[r2SCAN] HfTiMo2Si4 (space group C2/m), (100) surface, 6.3 Å film: work function φ = 3.9 eV
[PBE] face-centered cubic Ru(110), 9.3 Å film: work function φ = 4.4 eV; vs experiment: Ru (P63/mmc): work function = 4.6 eV (polycrystal)
[PBEsol] 1T-TiSe2 (space group P-3m1), sheet, 1 layer: work function φ = 5.3 eV
[PBEsol] face-centered cubic Ir(001), 15.3 Å film: work function φ = 5.7 eV; vs experiment: work function = 5.67 eV (fcc, single crystal, (001) face)
[LDA] hexagonal FeSe(11-20) (space group P63/mmc), 5.7 Å film: work function φ = 5.0 eV; vs experiment: FeSe (P4/nmm): work function = 5.05 eV (on the (001) face, by laser photoemission, on a cleaved crystal)
[LDA] Co2AlPb2 (space group P-3m1), (10-10) surface, 3.5 Å film: work function φ = 4.6 eV
[PBEsol] Co2ZrSi2(100) (space group I4/mmm), 5.6 Å film: work function φ = 4.6 eV
[r2SCAN] FeB-type MnB (space group Pnma), (001) surface, 6.1 Å film (remark: doubtful): work function φ = 4.6 eV
[BLYP] MnPS3, sheet (remark: not the ground state): work function φ = 4.8 eV
[PBE] Ga2AuBi3(11-20) (space group P6/mmm), 5.4 Å film: work function φ = 3.9 eV
[LDA] Mo, (001) film, about 8 Å thick, with Au for the outermost Mo: work function φ = 5.4 eV
[PBE] ordered Ga0.8Al0.2Sb(11-20) (space group R3m), 6.5 Å film (remark: doubtful): work function φ = 4.5 eV
[PBE+D3(BJ)] Bi3Se4 (space group R-3m), sheet, 1 layer: work function φ = 4.5 eV
[LDA] TaNbCN(010) (space group Cm), 6.0 Å film: work function φ = 4.1 eV
[PBEsol] beta-NiAl(110), 14.2 Å film: work function φ = 4.8 eV; vs experiment: work function = 4.81 eV (CsCl structure (B2), (110) face, photoemission low-energy cutoff)
[PBEsol] CoPdNi (space group P3m1), (11-20) surface, 6.5 Å film: work function φ = 4.6 eV
[r2SCAN] nisbite (NiSb2), (010) slab, 9.6 Å film: work function φ = 4.7 eV
[PBEsol] RuNiGeSi(010) (space group Pmn21), 5.5 Å film: work function φ = 4.8 eV
[PBE+D3(BJ)] Ag3Sb(100) (space group Pmmn), 7.2 Å film: work function φ = 4.5 eV
[PBE] Ni5Ag2(100) (space group C2/m), 15.3 Å film: work function φ = 4.7 eV
[BLYP] AlW2(001) (space group Fmmm), 6.5 Å film: work function φ = 4.9 eV
[PBEsol] Co2NiSi6(11-20) (space group P-3m1), 3.8 Å film: work function φ = 4.8 eV
[rev-vdW-DF2] PdSe2 (space group Pa-3), (001) surface, 6.3 Å film: work function φ = 5.3 eV; vs experiment: PdSe2 (puckered pentagonal layered, Pbca): work function = 4.88 eV (film, 20 layers, Kelvin probe force microscopy)
[r2SCAN] α-Co(0001), 14.1 Å film: work function φ = 5.0 eV; vs experiment: work function = 5.2 eV (single crystal, (0001) face, angle-resolved photoemission)